Calculated properties

According to DFT-LDA, hcp Mg (P63/mmc) (+3% biaxial strain parallel to (0001), zero out-of-plane strain) (remark: doubtful) has a density of states within about 0.2 eV of the Fermi level of 0.397 states/eV per atom and an energy relative to the unstrained cell of 10.84 meV/atom.
According to HSE06+D3(BJ), delta-GaSe (sheared by +4.5% between the [1-100] and [11-20] axes) has a calculated smallest direct gap of 1.828 eV. In the lab, GaSe (P63mc) shows a band gap of 2.3 eV (film, 3 layers, 77 K, scanning tunnelling spectroscopy).
At the rMS-RPBEl level, IrTi7 (Fm-3m) (remark: doubtful: the average over energy may be far from the value at the Fermi level itself, and can even change the other way) shows a density of states within about 0.2 eV of the Fermi level of 1.811 states/eV per atom.
According to r2SCAN meta-GGA, Al7P2As3Bi2 (R3m) (biaxially strained by +1.6% in the (0001) plane) has a strain normal to the (0001) plane of -0.751 %.
According to r2SCAN meta-GGA, ordered Ga0.75Al0.25P0.25As0.75 (P3m1) (+2% biaxial strain parallel to (10-10), zero out-of-plane strain) has a hole mass (harmonic mean over directions) of 0.181 m_e, an energy relative to the unstrained cell of 9.826 meV/atom and a mean in-plane stress, positive in tension of 3.498 GPa.
According to r2SCAN meta-GGA, Na2MgCl2Br2 (Cmmm) has a formation energy of -2.00 eV/atom.
At the r2SCAN meta-GGA level, Pb3Zn2CdS3Se3 (Cm) (remark: doubtful) shows a mean electron effective mass of 0.96 m_e.
According to PET-OMat-S (machine-learned potential), Zr8Co4SnSb3 (Cm) (remark: without LO-TO splitting) has a highest zone-center phonon frequency of 234 cm-1.
According to rVV10, C26H10N4 (P-1) (under an applied pressure of 4 GPa) (remark: doubtful: the cell isn't fully relaxed; without LO-TO splitting) has a highest zone-center phonon frequency of 3160 cm-1.
At the r2SCAN50 level, Li2ZnTi3O8 (P213) (biaxially strained by -1.6% in the (001) plane) shows a calculated band gap of 8.43 eV.
According to HSE06 hybrid DFT, WV2O6 (C2) (ferromagnetic) has a largest spin moment on one atom of 1.429 μB. As measured, WV2O6 (P42/mnm) has an ordered moment of 0.9 μB (for V, neutron powder diffraction).
At the SevenNet-0 (machine-learned potential) level, Ta2Ti5 (C2/m) shows a volume of 17.5 Å³/atom.
At the vdW-DF level, Zr3SiO8 (I-42m) shows a calculated smallest direct gap of 3.995 eV.
At the MACE-MPA-0 (machine-learned potential) level, ordered Ti0.75Zr0.25Ru (C2/m) shows a bulk modulus of 204 GPa.
According to PBEsol+D3(BJ), RbMgAuTe2 (I-4m2) (remark: without LO-TO splitting) has a highest zone-center phonon frequency of 275 cm-1.
At the HSE06 hybrid DFT level, Ga8Pb (I4/mmm) shows a volume of 20.2 Å³/atom.
At the r2SCAN meta-GGA level, C40 TaSi2 (P6422) shows a volume of 14.4 Å³/atom. As measured, TaSi2 (P6422) has a volume of 14.47 Å³/atom (diffraction).
At the HSE06 hybrid DFT level, open-framework Si (Si24) (Cmcm) (+1.6% axial strain in the [001] direction) shows a volume of 21.8 Å³/atom. Experiment gives unstrained Si (Fd-3m) a volume of 20.02 Å³/atom (298 K, diffraction).
At the TM level, CaLaIrZn (Amm2) (-2.25% axial strain in the [001] direction) shows a density of states within about 0.2 eV of the Fermi level of 0.657 states/eV per atom and a mean Fermi velocity of 3.638 10⁵ m/s.
At the r2SCAN meta-GGA level, NbRhAl5 (P4/mmm) shows a bulk modulus of 137 GPa.
According to r2SCAN meta-GGA, InTaP2O8 (C2/m) has a calculated band gap of 2.79 eV.
According to r2SCAN meta-GGA, CoPt3Al2 (P4mm) (at the lattice parameters of CoNi3Al2) (remark: doubtful) has a net magnetic moment of 0.19 μB/atom.
At the WC level, BaIn3 (Pm-3m) shows a density of states within about 0.2 eV of the Fermi level of 0.616 states/eV per atom, a shear modulus (Hill average) of 20.76 GPa, a Young's modulus (Hill average) of 51.59 GPa, an elastic constant C11 of 55.94 GPa, an elastic constant C12 of 22.16 GPa and an elastic constant C44 of 23.83 GPa.
At the r2SCAN meta-GGA level, MnFe2PtNi2 (P4mm) (remark: doubtful: it includes the strain energy of another functional's geometry) shows a formation energy of -0.19 eV/atom.
According to DFT-LDA, Tl2SeCl4Br2 (I4/mmm) (+3% biaxial strain parallel to (001), zero out-of-plane strain) has a mean electron effective mass of 0.61 m_e.
At the DFT (PBEsol) level, LiAg2TaSe4 (I-4) (-4.5% uniaxial strain along [100]) shows an energy relative to the unstrained cell of 3.793 meV/atom and a uniaxial stress, positive in tension of -1.014 GPa.
At the optB88-vdW level, CaMnO2 (P4/mmm) (at the lattice parameters of CaFeO2) shows a density of states within about 0.2 eV of the Fermi level of 0.342 states/eV per atom, a mean Fermi velocity of 2.779 10⁵ m/s, a spin polarisation near the Fermi level of -44.79 % and a largest spin moment on one atom of 3.123 μB.
According to r2SCAN+rVV10, Cr3AgSe8 (C2/m) (nonmagnetic calculation) has a density of states within about 0.4 eV of the Fermi level of 0.720 states/eV per atom.
According to PET-MAD-S 1.6 (machine-learned potential), Ga8Si3GeO4 (C2) (+3% biaxial strain in the (100) plane) has an energy relative to the unstrained cell of 10.21 meV/atom and a mean in-plane stress, positive in tension of 3.284 GPa.
According to MACE-MPA-0 (machine-learned potential), SnGe2SiS8 (P-4) (remark: without LO-TO splitting) has a highest zone-center phonon frequency of 465 cm-1.
According to r2SCAN meta-GGA, B6PAs3Sb2 (P3m1) has a transverse speed of sound in a polycrystal of 4.729 km/s and an elastic Debye temperature of 629.4 K.
At the r2SCAN meta-GGA level, TaNi2Al2Ge (I4/mmm) shows a formation energy of -0.39 eV/atom.